First-principles data

Mg2LaCo9 (R-3m); GGA-PBE; calculated electronic band gap 0.00 eV
Al3P2As (P3m1, trigonal), -1.5% uniaxial strain parallel to [0001]; PBE0; calculated electronic band gap 2.81 eV
Cd3AlGaSnO8 (Cm), -1% biaxial strain in the (010) plane; HSE06@PBE; calculated electronic band gap 2.13 eV
ordered CdS0.5Se0.5 (P3m1, trigonal), biaxially strained by +2.25% in the (0001) plane; GGA-PBE; calculated electronic band gap 0.81 eV
MgCoO2 (P3m1); GGA-PBE (remark: not the ground state); calculated electronic band gap 0.27 eV
Bi3SbTe6, sheet; HSE06@PBE; calculated electronic band gap 1.31 eV
NaLi2Te3 (P-62m, hexagonal); LDA; calculated electronic band gap 0.00 eV
B1 LiF; GGA-PBEsol; calculated electronic band gap 8.78 eV [observed: band gap = 13.6 eV (NaCl structure)]
ordered CuCl0.8Br0.2 (I4/mmm, tetragonal); PBEsol0; calculated electronic band gap 2.79 eV
c-BP; HSE03; calculated electronic band gap 1.78 eV [observed: band gap = 2.0 eV (298 K)]
Ba2CuWO6 (Fm-3m, cubic); GGA-PBEsol; calculated electronic band gap 0.00 eV
Ru2GeSi (P21); GW (G0W0@PBE) (remark: doubtful: the step to a band edge, which was taken from another method's bands, may not hold here); calculated electronic band gap 0.30 eV [observed: RuSi0.5Ge0.5 (alloy, P213): band gap = 0.2 eV (electrical transport)]
In2GaAsSb2 (Pmn21, orthorhombic), +2.4% uniaxial strain parallel to [100]; r2SCANh; calculated electronic band gap 0.53 eV
CrOsHgZn (P4mm), at 8 GPa; GGA-PBEsol; calculated electronic band gap 0.00 eV
dolomite-type BaB2TiO6 (R-3, rhombohedral), +2% uniaxial strain parallel to [0001]; r2SCAN0; calculated electronic band gap 5.44 eV
SnSiO4 (Cmmm), +6.75% shear strain between [001] and [010]; rev-vdW-DF2; calculated electronic band gap 1.60 eV
ZrWSiN (R3m, rhombohedral), lattice parameters set to ZrTaSiN values; LDA; calculated electronic band gap 0.00 eV
LuPb2TaO6 (P4/mmm, tetragonal); r²SCAN; calculated electronic band gap 1.46 eV
α-GeTe (R3m, rhombohedral); HSE06@PBE; calculated electronic band gap 0.65 eV [observed: band gap = 0.6 eV (distorted rock salt)]
β-Ge3N4 (P63/m, hexagonal), biaxially strained by -3.6% in the (0001) plane; HSE06@PBE; calculated electronic band gap 4.00 eV
Cu2O (Pn-3m, cubic); HSE06+D3(BJ); calculated electronic band gap 1.96 eV [observed: band gap = 2.1 eV (direct)]
SnSi5Ge6 (Cm, monoclinic), -1.2% uniaxial strain parallel to [100]; HSE06@PBE; calculated electronic band gap 0.79 eV
In2GeSiO7 (Cm); GGA-PBEsol; calculated electronic band gap 2.38 eV
ordered PtGe0.5Si0.5 (P4/mmm, tetragonal); r²SCAN; calculated electronic band gap 0.00 eV
KNaTiO3 (C2/c, monoclinic), uniaxial [010] strain of +3%, laterally clamped; GLLB-SC; calculated electronic band gap 6.12 eV
VRuSi (P31m, trigonal); r2SCAN+rVV10; calculated electronic band gap 0.00 eV
Co3Pt2Pd3 (P4mm, tetragonal); WC; calculated electronic band gap 0.00 eV
ordered WSe1.5Te0.5 (P3m1, trigonal), under biaxial strain of +1% in the (0001) plane, other dimensions fixed; GW (G0W0@PBE); calculated electronic band gap 1.16 eV
MgSi2 (P-3m1, trigonal); GGA-PBEsol; calculated electronic band gap 0.00 eV
Ta2AlN3 (Immm, orthorhombic), at a pressure of 8 GPa; LDA; calculated electronic band gap 0.00 eV
Sr2AlTaO6 (P4/mmm, tetragonal); RPBE; calculated electronic band gap 1.10 eV
alpha-LiFeO2-type LiInO2, biaxially strained by -3% in the (001) plane; WC; calculated electronic band gap 1.77 eV [observed: LiInO2 (I41/amd): optical gap = 4.0 eV (from a Tauc plot, at an unstated temperature, by diffuse reflectance, on a powder)]